First-principles data

1. ordered Li2Zr0.5Ti0.5SiO5 (P4mm, #99), +2.4% isotropic strain within the (001) plane: PBEsol out-of-plane strain ε⊥ for the (001) orientation -3.109 %
2. ordered GaTe0.5Se0.5 (P-3m1, #164), +3.6% biaxial strain in (0001), no Poisson relaxation: PET-OMAD-S+D3(BJ) (machine-learned potential) softest optical mode frequency at q = 0 (negative if unstable) 12.91 cm-1
3. L10 NiCu (P4/mmm, #123): MACE-MPA-0 (machine-learned potential) second-order elastic constant C44 105.3 GPa, Voigt-Reuss-Hill Poisson ratio ν_VRH 0.316, longitudinal wave velocity of the polycrystalline aggregate 5.175 km/s, shear sound speed (polycrystalline) 2.682 km/s, Debye temperature (elastic) 396.3 K
4. Cr2F5 (C2/c, #15): HSEsol computed band gap Eg 2.07 eV
5. MgZn4CdSe6 (C2, #5): MACE-MPA-0 (machine-learned potential) E_form -0.79 eV per atom
6. HfNb2N3 (P4/mmm): PET-OMAD-S (machine-learned potential) (remark: without LO-TO splitting) highest phonon wavenumber at q = 0 (without LO–TO splitting) 628 cm-1
7. PbSi4C7 (P-6, #174), -0.75% uniaxial strain parallel to [1-100]: PBE+D3(BJ) (remark: doubtful: the gap is so narrow that the bands may be inverted) conduction-band effective mass 0.05 mₑ
8. ordered In0.5Al0.5P (P-4m2, #115): GFN1-xTB (tight binding) average volume per atom 23.7 Å^3/atom
9. CdI2-type MnO2: PBE+D3(BJ) net magnetization 1.00 μB/atom
10. AuInF4 (Cmmm, #65): PET-MAD-S 1.6+D3(BJ) (machine-learned potential) average volume per atom 16.6 Å^3/atom
11. marcasite-type RuAs2 (Pnnm, #58): HSE06 computed band gap Eg 1.09 eV; vs measured: band gap = 0.69 eV (powder, temperature-dependent resistivity)
12. In4N3Cl3 (Cm, #8), +0.5% isotropic strain within the (001) plane: PBE elastic strain energy 0.229 meV/atom, ⟨σ∥⟩ (tension positive) 0.319 GPa